DFT results

stannite-type Cu2CoSiS4, +1.6% (001) biaxial strain
functional: r2SCAN
remark: doubtful
calculated band gap: 0.41 eV

NbReS4 [P-6m2], P = 2 GPa
functional: PBEsol
calculated band gap: 0.00 eV
measured: NbReS4 (alloy, P-6m2): optical gap = 1.03 eV (1 layer, FTIR absorption onset)